DFT results

| Formula | Symmetry | System | experiment | Method | Remark | Result |
|---|---|---|---|---|---|---|
| Pd-Cu compound Pd₅Cu₃ | P4/mmm, no. 123 | - | - | r2SCAN | - | bulk modulus 176 GPa |
| CsGeBiI6 | P312 | - | - | HSE06 | without LO-TO splitting | top optical phonon 147 cm-1 |
| IrInS4 | P2/m | on the lattice of IrAuS4 | - | PBEsol | - | bulk modulus 50 GPa |
| Mo-Ni compound MoNi₃ | R-3m, no. 166 | on the lattice of MoPd3 | - | HSE06 | - | density of states within about 0.2 eV of the Fermi level 0.679 states/eV per atom; spin polarisation near the Fermi level -14.96 %; largest spin moment on one atom 0.999 μB |
| B₂N₃Sb | P6₃/m, no. 176 | - | - | rVV10 | - | volume 12.0 Å³/atom |
| titanium niobium carbide (TiNbC) | R3m, no. 160 | - | - | SevenNet-l3i5 (machine-learned potential) | - | volume 13.8 Å³/atom |
| IMgO₆Tl | P312, no. 149 | - | - | SevenNet-0 (machine-learned potential) | - | lowest optical phonon at the zone centre (negative if imaginary) 97.80 cm⁻¹ |
| α-zinc pyrovanadate | - | - | Zn2V2O7 (C2/m): volume 12.71 Å³/atom (diffraction) | r2SCAN | - | volume 13.2 Å³/atom |